First-principles data

Co6TaTi (P4/mmm), neutral Co vacancy (VCo) (next to 8 Co and 4 Ti), 32-site supercell, all Δμ = 0 relative to the elemental phases | MS2 (remark: doubtful: it includes the strain energy of another functional's geometry) | E_form 2.81 eV
Ge3Si3C2 (R3m), neutral Si on the Ge site (SiGe) (next to 4 Si), 32-site supercell, all Δμ = 0 relative to the elemental phases | PBEsol | E_form -0.21 eV
t-ZrO2 (1 0 0) surface, 7.2 Å thick | HSE06@PBE | theoretical smallest valence-to-conduction band gap at the same k-point 5.465 eV [experiment: ZrO2 (tetragonal, P42/nmc): smallest direct gap = 5.87 eV (film, nanostructure, 5 nm layers in Al2O3 nanolaminate, Al2O3 absorption subtracted, optical transmission and reflection)]
hexagonal GdH3O3 | CHGNet 0.3.0 (machine-learned potential) | mean atomic volume 9.3 Å³ per atom [experiment: volume = 9.00 Å³/atom (diffraction)]
ZnCd2S2Se (0 1 0) surface (Imm2), 4.1 Å thick | HSE06@PBE | theoretical smallest valence-to-conduction band gap at the same k-point 2.737 eV
CdMgCl4 (C2/m), 2D slab, 3-layer | LDA | E_vac − E_VBM 8.23 eV
HgMg3F8 (P2/m) | SevenNet-l3i5 (machine-learned potential) | mean atomic volume 12.7 Å³ per atom
MoTiWS6 (Cm), 2D slab, layer number N = 1 | PBE+D3(BJ) | electron affinity (EA) 5.73 eV
TaCrO4 (0 1 0) surface (Cmmm), 9.8 Å thick | PBEsol | electronic density of states near the Fermi level (within about 0.2 eV) 0.178 states/eV per atom | near-EF spin polarization 99.89 %
Nb2Ta2PN3 (C2) | PET-MAD-S 1.6 (machine-learned potential) | bulk modulus K 267 GPa
Cd2CaAs2 (11-20) surface (P-3m1), 6.7 Å thick | PW91 | E_vac − E_VBM 4.45 eV
zinc-blende GaSb (1 1 0) surface, 17.6 Å thick | PBEsol (remark: doubtful: it includes the strain energy of another functional's geometry) | surface formation energy 0.56 J m-2
PdPtW (Imm2), neutral Pd vacancy (VPd), -1.2% biaxial epitaxial strain on (001) (ordered-phase indexing), 27-atom simulation cell | PBEsol | mean outward NN displacement Δr around the defect -0.035 Å | largest displacement of a host atom 0.086 Å
NiCoZrSi2 (1 0 0) surface (I-4m2), 5.6 Å thick | LDA | magnetic moment per atom 0.02 μ_B/atom
Ta2N (P-31m), neutral Ta self-interstitial (Ta_i), nitrogen-rich, 27 atoms/cell | LDA (remark: doubtful: it includes the strain energy of another functional's geometry) | E_form 9.89 eV
Ga4AlAs3Sb2 (Cm) | PBE | mean atomic volume 26.1 Å³ per atom
Pd2Si (P-62m), (10-10) surface, 11.2 Å film | PBE | work function 4.59 eV [experiment: Pd2Si (P-62m): work function = 5.1 eV]
PdTiSi2 (P21/m) | PBEsol | lowest zone-center optical phonon frequency (negative if imaginary) 89.48 cm^-1
tetragonal rutile SnO2, N substituting for O (NO), 1-in-32 replacement | MACE-MPA-0+D3(BJ) (machine-learned potential) | substitution energy 4.35 eV
AlGaInP3 (0 1 0) surface (Cm), 8.0 Å thick | PBE | surface formation energy 0.71 J m-2
MgZnO2 (Pm) | PBEsol | theoretical bandgap energy 1.60 eV [experiment: Mg0.5Zn0.5O (alloy): band gap = 4.5 eV (film, metastable solid solution)]
ZrSn2SSe5 (P3m1), Bi substituting for Sn (site 2 of 2), 1 in 8 | PET-OMat-S+D3(BJ) (machine-learned potential) | substitution energy 0.93 eV
Sn2AuIrZr2 (R3m), neutral Sn vacancy (VSn) (10-fold site), 24-site supercell, all Δμ = 0 relative to the elemental phases | PBEsol | E_form 4.55 eV
MoSeTe (P-6m2), Bi substituting for Te (BiTe), 1-in-8 replacement | optB88-vdW (remark: doubtful: it includes the strain energy of another functional's geometry) | substitution energy 1.36 eV